SOGGA predicts that intermetallic TaRhAl₅ [No. 123] has a density of states within about 0.2 eV of the Fermi level of 0.460 states/eV per atom, a shear modulus (Hill average) of 69.89 GPa, a Young's modulus (Hill average) of 179.6 GPa, an elastic constant C11 of 232.6 GPa, an elastic constant C12 of 72.53 GPa and an elastic constant C13 of 98.81 GPa. WC gives intermetallic Mn₂FeAl [No. 225] (remark: not the ground state) a net moment of 1.7 μB/atom. hybrid DFT (HSE06) gives AuGeInS₂Se₂ [No. 5] (-0.8% uniaxial strain along [100]) a volume of 25 Å³/atom. GW (G0W0 from r2SCAN) gives antifluorite Cl₆K₂Re (+3% uniaxial strain along [001]) (remark: not the ground state) a theoretical band gap of 3.7 eV. DFT (PBEsol) predicts that a freestanding sheet of Bi₂Ge₂Se₅ (-0.5% biaxial strain in its plane) has a mean electron mass of 0.11 m_e. SevenNet-0 (machine-learned potential) gives barium copper oxide (BaCu₂O₂) [No. 141] (-1% uniaxial strain along [100]) a volume of 17 Å³/atom. Experiment gives unstrained BaCu2O2 (I41/amd) a volume of 16.48 Å³/atom (diffraction). DFT (PBEsol) gives AuCu3-type In₃U (remark: not the ground state) a net moment of 0.6 μB/atom. DFT (r2SCAN) predicts that hafnium nickel aluminum arsenide (Hf₂Ni₂AlAs) [No. 122] has a hole mass (harmonic mean over directions) of 0.618 m_e. mBEEF gives Sc2CoAs [Amm2] (+2.4% biaxial strain in the (010) plane, other dimensions held) a density of states within about 0.2 eV of the Fermi level of 0.594 states/eV per atom and a mean Fermi velocity of 1.979 10⁵ m/s. DFT (PBEsol) predicts that intermetallic Mn₇Al₂ [No. 164] (remark: doubtful) has a net moment of 0.2 μB/atom. DFT (PBEsol) gives lead tin selenide (PbSn₅Se₆) [No. 12] a volume of 27 Å³/atom. mBJ predicts that lead tin oxide (Pb₂SnO₄) [No. 139] (at 3 GPa) has a hole mass (harmonic mean over directions) of 0.757 m_e and a median energy of the optical transitions of 6.607 eV. hybrid DFT (HSE06) predicts that intermetallic Mo₅Ru₂ [No. 12] has a density of states within about 0.2 eV of the Fermi level of 0.621 states/eV per atom. MS2 predicts that Br₄CsF₂KV [No. 119] (on the lattice of CsRbVF2Br4) has a net moment of 0.1 μB/atom. DFT (PBEsol) predicts that intermetallic ZrPd₂In [No. 123] has a volume of 18 Å³/atom. DFT (r2SCAN) gives UNi4Al [F-43m] a density of states within about 0.2 eV of the Fermi level of 1.235 states/eV per atom.